Simulation summary

| Compound | Space group | Functional | Remark | Result | expt. |
|---|---|---|---|---|---|
| K$_{2}$EuGeSe$_{5}$ | No. 14 | HSEsol | - | computed least direct gap 1.75 eV | band gap 1.84 eV (monoclinic) |
| Tl$_{2}$CeP$_{2}$S$_{7}$ | No. 14 | vdW-DF2 | in its own antiferromagnetic order | magnetic moment 0.00 μB/atom | - |
| triclinic RuP$_{4}$ | - | OFR2 | - | volume 15.5 Å³/atom | volume 15.44 Å³/atom (diffraction) |
| Cu3Mg(OH)6Cl2 | P-3m1 | PBEsol | in its own antiferromagnetic order | magnetic moment 0.00 μB/atom | - |
| rock-salt SnTe | No. 225 | r2SCAN+rVV10 | - | cohesive energy 3.27 eV per atom | cohesive energy 568 kJ/mol, or 2.94 eV per atom (heats of formation) |
| CsLu7S11 | Cmce | r2SCAN+rVV10 | - | volume 24.8 Å³/atom | volume 25.13 Å³/atom (293 K, diffraction) |
| ZrGeTe$_{4}$ | No. 36 | HSE06 | - | computed band gap 0.87 eV | band gap 0.5 eV (photoresponse onset) |
| Ba$_{2}$B$_{10}$O$_{17}$ | No. 2 | r2SCAN+D3 | - | formation energy -2.79 eV/atom | - |
| Sr$_{2}$(VO)$_{3}$(SeO$_{3}$)$_{5}$ | No. 62 | r2SCAN+D4 | in its own antiferromagnetic order | magnetic moment 0.00 μB/atom | - |
| PrFe4P12 | Im-3 | r2SCAN0 | 4f moments left out | magnetic moment 0.03 μB/atom | - |
| rutile SnO$_{2}$ | - | r2SCAN+D4 | the highest of several in any direction | LO phonon at Γ 750 cm⁻¹ | - |
| Cs3As | P63cm | B3LYP | - | volume 53.3 Å³/atom | volume 46.77 Å³/atom (293 K, diffraction) |
| Cu12Sb4S13 | I-43m | PBE0 | - | formation energy -0.31 eV/atom | formation enthalpy -929.8 kJ/mol (powder, 298 K, EMF with a Cu+ solid electrolyte) |
| Na$_{3}$Sn$_{2}$ClF$_{6}$ | No. 167 | HSE06, corrected for spin-orbit coupling | - | computed band gap 4.35 eV | band gap 3.88 eV (UV-vis-NIR diffuse reflectance) |
| delafossite AgInO2 | R-3m | SCAN | - | lattice constant a 3.279 Å; lattice constant c 18.879 Å | a = 3.276, c = 18.875 Å (3-layer polytype, powder X-ray diffraction) |
| antifluorite Na2S | Fm-3m | MS2 | - | bulk modulus 30 GPa | bulk modulus 49.4 GPa (antifluorite, isothermal, literature value used as model input) |